With r²SCAN+rVV10, we obtain for Sr2PtAl [No. 160] a DOS within ~0.2 eV of E_F of 0.771 states/eV per atom and a ⟨v_F⟩ of 4.458 10⁵ m/s. With DFT-HSE06, we obtain for RuLiZn2 [No. 123] a DOS within ~0.2 eV of E_F of 0.273 states/eV per atom, a Hill shear modulus of 59.03 GPa, an E_VRH of 152.4 GPa, a C11 of 212.5 GPa, a C12 of 35.50 GPa and a C13 of 107.5 GPa. Calculations on PtIn2 [No. 225] (under uniaxial strain of +2.25% in the [110] direction) with WC+SOC yield a DOS within ~0.2 eV of E_F of 0.392 states/eV per atom and a ⟨v_F⟩ of 10.73 10⁵ m/s. With rVV10, we obtain for HfTi2S5Se [P3m1] a DOS within ~0.2 eV of E_F of 0.165 states/eV per atom. Calculations on VPdNi2Ge2 [No. 99] (at 15 GPa) with DFT-r2SCAN yield a DOS within ~0.2 eV of E_F of 0.782 states/eV per atom. Calculations on PtNi [No. 166] with HISS yield a DOS within ~0.2 eV of E_F of 0.261 states/eV per atom, a DOS spin polarization near E_F of 3.38 % and a largest atomic spin magnetic moment of 1.199 μB. In the lab, Ni0.5Pt0.5 (alloy, Fm-3m) shows an ordered moment of 0.28 μB (for Ni, magnetic diffuse neutron scattering). With v2-sregTM, we obtain for Sr2GaO4 [No. 139] (remark: doubtful: the average over energy may be far from the value at the Fermi level itself, and can even change the other way) a DOS within ~0.2 eV of E_F of 1.349 states/eV per atom. Calculations on hexagonal ZrO [P-62m] with LAK yield a DOS within ~0.2 eV of E_F of 0.021 states/eV per atom. Calculations on Ta3RhPt2 [P4/mmm] with DFT-PBEsol yield a DOS within ~0.2 eV of E_F of 0.631 states/eV per atom, a Hill shear modulus of 117.0 GPa, an E_VRH of 306.3 GPa, a C11 of 480.6 GPa, a C12 of 128.2 GPa and a C13 of 182.9 GPa. Calculations on Hf2TiTe6 [No. 12] with SOGGA11 yield a DOS within ~0.2 eV of E_F of 0.314 states/eV per atom. Calculations on Zr3C2 [No. 164] (+1.5% equibiaxial strain in (11-20), other strain components zero) with DFT-HSE06 yield a DOS within ~0.2 eV of E_F of 0.422 states/eV per atom, a strain-induced change in total energy of 7.360 meV atom⁻¹ and an average in-plane stress (σ_xx + σ_yy)/2 (tensile > 0) of 4.856 GPa. Calculations on Cu2Al [No. 225] with DFT-PBEsol yield a DOS within ~0.2 eV of E_F of 0.390 states/eV per atom and a ⟨v_F⟩ of 11.00 10⁵ m/s. With DFT-PBEsol, we obtain for WRu3N4 [No. 156] a DOS within ~0.2 eV of E_F of 0.588 states/eV per atom, a Hill shear modulus of 77.47 GPa, an E_VRH of 212.7 GPa, a C11 of 373.5 GPa, a C12 of 141.2 GPa and a C13 of 280.8 GPa. Calculations on MgScPt [No. 63] ((001) in-plane biaxial strain of -4.5%) with DFT-PBEsol yield a DOS within ~0.2 eV of E_F of 0.630 states/eV per atom, a strain-induced change in total energy of 43.41 meV atom⁻¹ and an average in-plane stress (σ_xx + σ_yy)/2 (tensile > 0) of -8.586 GPa. With DFT-PBEsol, we obtain for GeIn2S2Te2 [R3m] a DOS within ~0.2 eV of E_F of 0.305 states/eV per atom. Calculations on TiCuAl3 [No. 156] with optB86b-vdW yield a DOS within ~0.2 eV of E_F of 0.603 states/eV per atom.